First-principles data

Ga$_{2}$SeS, 2D sheet, -1% biaxial strain in its plane | HSE03 | calculated smallest direct gap: 3.247 eV
hexagonal Sc$_{2}$BiAlO$_{6}$ [P-6m2], at 16 GPa | HSE | calculated smallest direct gap: 2.696 eV
ZnCd3S4 [Cm] | PBE0@PBE | calculated smallest direct gap: 3.013 eV
tetragonal perovskite BaTiO$_{3}$, +1% biaxial strain in the (100) plane | GW (G₀W₀@PBE) | calculated smallest direct gap: 3.870 eV [expt.: unstrained BaTiO3 (tetragonal, P4mm): smallest direct gap = 3.05 eV (single crystal, 298 K, from k^2 extrapolation, optical absorption edge)]
cubic BaHF [F-43m] | HSE06@PBE | calculated smallest direct gap: 4.929 eV
monoclinic Mg$_{4}$CdZnAs$_{4}$ [Pm], -1.5% biaxial strain in the (100) plane, other dimensions held | GGA-PBEsol | calculated smallest direct gap: 0.538 eV
HfZrCl8 [P2], +1.5% biaxial strain in the (001) plane | PBE0@PBE | calculated smallest direct gap: 6.033 eV
trigonal MgZnO$_{2}$ [P3m1], -1% biaxial strain in the (0001) plane | GGA-PBE | calculated smallest direct gap: 1.724 eV [expt.: MgZnO2 (alloy, P63mc): band gap = 4.5 eV (film)]
WMoSe$_{4}$, 2D sheet, +2% biaxial strain in its plane | GFN1-xTB (tight binding) | calculated smallest direct gap: 1.401 eV
rhombohedral LiAlS$_{2}$ [R3m], on the lattice of LiAlSe2 | r²SCANh | calculated smallest direct gap: 2.383 eV
WMoO$_{6}$, 2D sheet, +2% biaxial strain in its plane | HSE | calculated smallest direct gap: 3.880 eV
rhombohedral LuGaAl$_{2}$O$_{6}$ [R3] | HSE06@PBE | calculated smallest direct gap: 5.988 eV
BGaAl2Sb4 [Cm] | HSE06@PBE | calculated smallest direct gap: 0.689 eV
orthorhombic WMo$_{3}$Te$_{8}$ [Imm2], -1.5% uniaxial strain along [100] | rev-vdW-DF2 | calculated smallest direct gap: 0.899 eV
tetragonal K$_{2}$Na$_{2}$OI$_{2}$ [I4/mmm], +2.4% biaxial strain in the (001) plane | HSE06@PBE | calculated smallest direct gap: 2.977 eV
trigonal ScIn$_{2}$GaN$_{4}$ [P3m1], +2.4% biaxial strain in the (0001) plane, other dimensions held | HSE | calculated smallest direct gap: 1.632 eV
HgZnS2 [P63mc] | HSE06@PBE | calculated smallest direct gap: 1.442 eV
tetragonal InGaPAs [P-4m2] | rev-vdW-DF2 (remark: doubtful: the gap is so narrow that the bands may be crossed or inverted) | calculated smallest direct gap: 0.048 eV
monoclinic WMo$_{3}$S$_{3}$Te$_{5}$ [Cm], +1.2% shear strain between [010] and [001] | r²SCAN+rVV10 | calculated smallest direct gap: 0.842 eV
MgCdZnO3 [P3m1], +4.5% uniaxial strain along [0001], other dimensions held | GW (G₀W₀@PBE) | calculated smallest direct gap: 0.963 eV
rhombohedral InGaZnO$_{4}$ [R3m], -1.5% biaxial strain in the (0001) plane | HSE03 | calculated smallest direct gap: 2.573 eV [expt.: unstrained InGaZnO4 (R-3m): band gap = 3.27 eV (powder, optical gap)]
Sb$_{2}$S$_{3}$, 2D sheet | GGA-PBE | calculated smallest direct gap: 1.060 eV
orthorhombic Sn$_{4}$Ge$_{2}$HfSiO$_{16}$ [Fmmm], +1.2% shear strain between [001] and [010] | r²SCAN | calculated smallest direct gap: 2.124 eV
SnGe3Br8 [P-6m2], -1.5% biaxial strain in the (0001) plane | HSE06@PBE | calculated smallest direct gap: 2.807 eV